Calculated properties

formula; space group; system; theory; result; experimental value
MnFe₂O₄; Cm; -; r2SCAN+U; cell volume per atom 11 Å3/atom; MnFe2O4 (Fd-3m): volume = 10.96 Å³/atom (diffraction)
RbCeSe₂; R3̄m; -; r2SCAN+rVV10; "crystal density 4.84 g/cm^3; atomization energy per atom 4.66 eV/atom"; -
CuSi₂P₃; Imm2; -; HSE06 with spin-orbit coupling; "minimum direct gap minus fundamental gap from HSE06 with spin-orbit coupling 0.00 eV; HSE06 band gap reduction due to spin-orbit coupling 0.00 eV"; -
Li₇BiO₆; R3; -; HSE06; calculated smallest direct gap 3.88 eV; -
LiTi2O4; C2/m; -; r2SCAN+U; "largest site-resolved magnetic moment 0.49 Bohr magnetons; μ_0M_s 0.00 T; energetic preference for ferromagnetism over the lowest-lying alternative ordering -66 meV per magnetic atom"; -
Ba2MgMnO6; Fm-3m; -; PBE; "crystal density 5.88 g/cm^3; energy above the convex hull of competing phases 159 meV per atom; atomization energy per atom 4.97 eV/atom; DOS at the Fermi level 0.57 per eV per atom"; -
Li3PaSe4; P2/c; -; r2SCAN+rVV10; bulk modulus B_0 37 GPa; -
LiGaGe2N4; P21; -; r²SCAN; calculated energy band gap 3.0 eV; -
BiSeI; Pnma; -; HSEsol; magnetic moment 0.0 μB per atom; -
BaCaTc2O6; R32; -; HSE06; "calculated smallest direct gap 2.77 eV; crystal density 6.29 g/cm^3; energy above the convex hull of competing phases 56 meV per atom"; -
CrFeB2; I41md; -; r²SCAN; "crystal density 6.54 g/cm^3; energy above the convex hull of competing phases 13 meV per atom; atomization energy per atom 5.47 eV/atom; DOS at the Fermi level 0.43 per eV per atom"; -
Be₉BO₉N; P3m1; -; diffusion Monte Carlo on cohesion (with LDA's fixed nodes, against r2SCAN); diffusion Monte Carlo correction to the cohesive energy -0.20 eV/atom; -
LiBeP; P4/nmm; -; LAK; cell volume per atom 13 Å3/atom; volume = 13.15 Å³/atom (diffraction)
TlAgHgTeSe; Cmc2₁; -; r2SCAN+rVV10; magnetic moment 0.0 μB per atom; -
HfMoTe₂S₂; P3m1; -; r²SCAN; enthalpy of formation -1.0 eV/atom; -
γ-CuBr; -; -; r²SCAN; enthalpy of formation -0.3 eV/atom; formation enthalpy = -25 kcal/mol (298 K)
TaWB₈; R3m; -; r²SCAN; enthalpy of formation -0.2 eV/atom; -
Y₃Zn₃N₅; R3m; -; r²SCAN; magnetic moment 0.0 μB per atom; -
alpha-MnTe; P6₃/mmc; transition: Néel; r2SCAN linear response, Monte Carlo; antiferromagnetic ordering temperature T_N from linear-response exchange parameters 388 K; Néel temperature = 310 K (susceptibility maximum)
half-Heusler YPdSb; -; -; HSE06; calculated smallest direct gap 1.33 eV; -
EuRhB; P4/nmm; -; r²SCAN; bulk modulus B_0 52 GPa; -
Cs₄AgCl₃; Pm3̄m; -; r2SCAN+rVV10; cell volume per atom 43 Å3/atom; -
YHgBr₃; P3̄; -; r2SCAN+rVV10; cell volume per atom 34 Å3/atom; -
FeSbTe; P2₁/c; -; r2SCAN+rVV10; magnetic moment 0.0 μB per atom; -